Computed values

Crystal & Space group & System & Theory & Remark & Volume [Å3/atom] & experimental value \\
\hline
ordered Ba$_{0.25}$Sr$_{0.75}$CaSb & Amm2 & - & PBEsol & - & 34.0 & - \\
wurtzite GaN & - & uniaxial [11-20] strain of -1.2% & GFN1-xTB (tight binding) & - & 12.9 & unstrained GaN (P63mc): volume 11.52 Å³/atom (diffraction) \\
Pb$_3$SiO$_8$ & R-3 & - & PBEsol & - & 11.3 & - \\
ordered SnS$_{0.2}$Se$_{0.6}$Te$_{0.2}$ & R3m & uniaxial [0001] strain of +0.75% & SevenNet-l3i5 (machine-learned potential) & - & 28.6 & - \\
InAuAg$_2$ & P4/mmm & - & PET-OMAD-S (machine-learned potential) & - & 17.8 & - \\
Ga$_2$ScLa & P4/mmm & uniaxial [001] strain of -0.5% & LDA & - & 20.9 & - \\
ZnMg$_2$O$_3$ & P4/nmm & uniaxial [100] strain of +3% & rigid-ion Morse (force field) & - & 9.5 & - \\
Pb3HgS2Se2 & R3m & - & SevenNet-0 (machine-learned potential) & - & 27.5 & - \\
Sn$_5$SiP$_6$ & Cm & - & rVV10 & - & 26.4 & - \\
AlCdAsTe & R3m & - & LDA & - & 27.0 & - \\
Ga2AlAsSb2 & P3m1 & - & r²SCAN & - & 27.0 & - \\
VZrTa$_3$N$_5$ & P3m1 & - & HSE06 & - & 10.5 & - \\
AlMg$_3$ScO$_6$ & R3m & - & r²SCAN & - & 11.1 & - \\
TiZn$_2$Se$_2$S$_2$ & Fmm2 & - & HSE06 & - & 23.9 & - \\
BaZrO3 & R-3c & - & rigid-ion Morse (force field) & doubtful & 14.8 & BaZrO3 (Pm-3m): volume 14.73 Å³/atom (diffraction) \\
SnGe$_2$C & R3m & - & vdW-DF-cx & - & 19.7 & - \\